Calculated properties

According to rVV10, a 2D sheet of rhombohedral MoSTe (#160) (1 ML) (remark: doubtful) has a VBM depth below vacuum of 6.0 eV.
At the MACE-MPA-0 (machine-learned potential) level, As at the S position in tetragonal GaLiS2 (#122) (sublattice concentration 1/16) shows a substitutional energy of 2.3 eV.
At the LDA level, a 2D sheet of monoclinic Sn2ZrS6 (#12) (1 ML) shows an electron effective mass m* of 0.56 m_e.
At the r²SCAN+D3(BJ) level, a 2D sheet of rhombohedral GaS (#166) (2-layer-thick film) shows a VBM depth below vacuum of 6.2 eV. Measurements on GaS (P63/mmc) find an ionisation energy of 6.5 eV (ultraviolet photoemission in ultrahigh vacuum).
According to r²SCANh, orthorhombic VTlO3 (010) (#57) (slab thickness = 11.0 Å) has a computed band-gap energy of 3.7 eV.
According to PBE+D4, a 2D sheet of rhombohedral CdCl2 (#166) (2-layer-thick film) has a VBM depth below vacuum of 8.1 eV.
At the GGA-PBE level, Fe at the vanadium position in hexagonal VB2 (sublattice concentration 1/8) shows an a-axis lattice constant of 2.999 angstrom, a cell parameter along the c axis of 3.031 angstrom, a mean distance between the dopant and its 12 nearest neighbours of 2.298 angstrom and a relative change in volume per atom of -0.219 %.
According to vdW-DF-cx, hexagonal PtO2 (#186) has a computed minimum vertical band gap of 1.872 eV.